{"compound": "NpNi2", "space_group": "#166", "system": "+1.5% uniaxial strain along [0001]", "method": "HSE06 hybrid DFT", "density of states within about 0.4 eV of the Fermi level [states/eV per atom]": 0.393}
{"compound": "YMnFeSi2", "space_group": "#22", "system": "I-4m2 order", "method": "optPBE-vdW", "density of states within about 0.4 eV of the Fermi level [states/eV per atom]": 0.653, "spin polarisation near the Fermi level [%]": -28.67, "largest spin moment on one atom [μB]": 2.078}
{"compound": "ZrMoSi2C4", "space_group": "#156", "method": "r2SCAN meta-GGA", "density of states within about 0.4 eV of the Fermi level [states/eV per atom]": 0.300}
{"compound": "NbSi5CGe5", "space_group": "P3m1", "method": "vdW-DF3-opt1", "density of states within about 0.4 eV of the Fermi level [states/eV per atom]": 0.396}
{"compound": "Sr2CoO3Cl", "space_group": "#129", "system": "spins ferromagnetic", "method": "HISS", "density of states within about 0.4 eV of the Fermi level [states/eV per atom]": 0.137, "spin polarisation near the Fermi level [%]": 52.49, "largest spin moment on one atom [μB]": 1.870, "experiment": "Sr2CoO3Cl (P4/nmm): ordered moment 2.82 μB (for Co, at 3 K, by neutron diffraction, on a powder)"}
{"compound": "InBi4Se7", "space_group": "P-3m1", "method": "HSE06 hybrid DFT", "density of states within about 0.4 eV of the Fermi level [states/eV per atom]": 0.233}
{"compound": "GaVSe4", "space_group": "#18", "method": "DFT (PBEsol)", "density of states within about 0.4 eV of the Fermi level [states/eV per atom]": 0.613, "spin polarisation near the Fermi level [%]": 11.67, "largest spin moment on one atom [μB]": 0.607, "energy relative to the Pnc2 order [meV/atom]": 8.036}
{"compound": "Ta8Ru3Cu5", "space_group": "#99", "method": "DFT (PBEsol)", "density of states within about 0.4 eV of the Fermi level [states/eV per atom]": 0.569, "shear modulus (Hill average) [GPa]": 80.16, "Young's modulus (Hill average) [GPa]": 215.0, "elastic constant C11 [GPa]": 369.4, "elastic constant C12 [GPa]": 124.3, "elastic constant C13 [GPa]": 187.3}
{"compound": "Sr4Pd8Bi3Sb", "space_group": "#42", "system": "+3% biaxial strain in the (010) plane, other dimensions held", "method": "r2SCAN+SOC", "density of states within about 0.4 eV of the Fermi level [states/eV per atom]": 0.420}
{"compound": "CrNbN2", "space_group": "#8", "method": "OFR2", "density of states within about 0.4 eV of the Fermi level [states/eV per atom]": 0.189, "largest spin moment on one atom [μB]": 2.436}
{"compound": "FePt9Cu2", "space_group": "#123", "method": "DFT (PBEsol)", "density of states within about 0.4 eV of the Fermi level [states/eV per atom]": 0.898, "spin polarisation near the Fermi level [%]": -12.12, "largest spin moment on one atom [μB]": 3.131}
{"compound": "MgTi2O4", "space_group": "#63", "system": "+1.5% biaxial strain in the (001) plane", "method": "DFT-LDA", "density of states within about 0.4 eV of the Fermi level [states/eV per atom]": 0.442}
{"compound": "CrPt2Cd", "space_group": "#123", "system": "+2.4% uniaxial strain along [110]", "method": "DFT (PBEsol)", "density of states within about 0.4 eV of the Fermi level [states/eV per atom]": 0.721, "largest spin moment on one atom [μB]": 2.146, "energy relative to the unstrained cell [meV/atom]": 4.895, "uniaxial stress, positive in tension [GPa]": 4.312}
{"compound": "NiPtAuZn", "space_group": "P4/mmm", "system": "no spin", "method": "r2SCAN meta-GGA", "density of states within about 0.4 eV of the Fermi level [states/eV per atom]": 0.841, "energy relative to the ferromagnetic start [meV per Ni atom]": 35.92}
{"compound": "MgZrRuRh", "space_group": "#215", "method": "HSE06 hybrid DFT", "density of states within about 0.4 eV of the Fermi level [states/eV per atom]": 0.366}
{"compound": "ZrTiTa2Nb4Ge4", "space_group": "Pmm2", "method": "r2SCAN meta-GGA", "density of states within about 0.4 eV of the Fermi level [states/eV per atom]": 0.457}
{"compound": "CoPt2", "space_group": "#71", "system": "spins parallel", "method": "r2SCAN meta-GGA", "density of states within about 0.4 eV of the Fermi level [states/eV per atom]": 0.773, "spin polarisation near the Fermi level [%]": -33.91, "largest spin moment on one atom [μB]": 2.178}
{"compound": "Zr8C4O", "space_group": "#115", "method": "DFT (PBEsol)", "density of states within about 0.4 eV of the Fermi level [states/eV per atom]": 0.541}
{"compound": "Au9AgIn2", "space_group": "#123", "method": "r2SCAN meta-GGA", "density of states within about 0.4 eV of the Fermi level [states/eV per atom]": 0.305}
{"compound": "IrTl2BiO8", "space_group": "#65", "method": "DFT-LDA", "density of states within about 0.4 eV of the Fermi level [states/eV per atom]": 0.368, "spin polarisation near the Fermi level [%]": 9.96, "largest spin moment on one atom [μB]": 0.461}
{"compound": "MnP2", "space_group": "#191", "method": "HSE06 hybrid DFT", "remark": "not the ground state", "density of states within about 0.4 eV of the Fermi level [states/eV per atom]": 0.476, "largest spin moment on one atom [μB]": 4.062}
{"compound": "VMo3S7Se", "space_group": "#8", "system": "-2% uniaxial strain along [001]", "method": "r2SCAN meta-GGA", "density of states within about 0.4 eV of the Fermi level [states/eV per atom]": 0.294}
{"compound": "Cr2OTeCl2", "space_group": "Pmmn", "system": "at 1 GPa", "method": "DFT (PBEsol)", "density of states within about 0.4 eV of the Fermi level [states/eV per atom]": 0.476, "spin polarisation near the Fermi level [%]": 89.48, "largest spin moment on one atom [μB]": 3.824}
{"compound": "Zr3Ti2Si3", "space_group": "#63", "system": "+1% biaxial strain in the (100) plane, other dimensions held", "method": "DFT (PBEsol)", "density of states within about 0.4 eV of the Fermi level [states/eV per atom]": 0.893, "energy relative to the unstrained cell [meV/atom]": 3.190, "mean in-plane stress, positive in tension [GPa]": 2.966}